{"compound": "Ba2ZrTiO6", "space_group": "P4/mmm", "system": "started as Pmm2", "method": "PBE", "total energy with respect to the P4/mmm structure [meV atom⁻¹]": -0.02}
{"compound": "cubic AsGa", "system": "(110) biaxial strain, ε = +1%", "method": "PBEsol", "average volume per atom [A^3/atom]": 23.0, "measured": "unstrained AsGa (F-43m): volume 22.59 Å³/atom (diffraction)"}
{"compound": "C5NbTa2Ti2", "space_group": "No. 12", "system": "(100) biaxial strain, ε = +2.25%", "method": "PBE", "calculated bandgap energy [eV]": 0.00}
{"compound": "ordered Sn0.25Si0.25Ge0.5", "space_group": "No. 25", "system": "(010) biaxial strain, ε = -3%", "method": "LDA", "calculated bandgap energy [eV]": 0.00}
{"compound": "KLaS4Si", "space_group": "No. 11", "method": "BLYP+D3(BJ)", "hole conductivity effective mass (directional harmonic mean) [mₑ]": 0.727}
{"compound": "GeZrO4", "space_group": "R-3m", "method": "PBEsol", "formation energy [eV/atom]": -2.31}
{"compound": "CoAuGeSi", "space_group": "Pmn21", "system": "-1.2% biaxial strain in the (010) plane", "method": "PBEsol", "length of lattice vector a [Å]": 3.528, "unit cell dimension b [Å]": 5.558, "unit-cell parameter c [Å]": 5.908, "theoretical density [g/cm3]": 10.22, "average nearest-neighbor distance ⟨dNN⟩ [Å]": 2.365, "shortest center-to-vertex distance in the Au coordination polyhedron [Å]": 2.364}
{"compound": "antiperovskite Cr3GaN", "method": "PBEsol", "formation energy [eV/atom]": -0.37}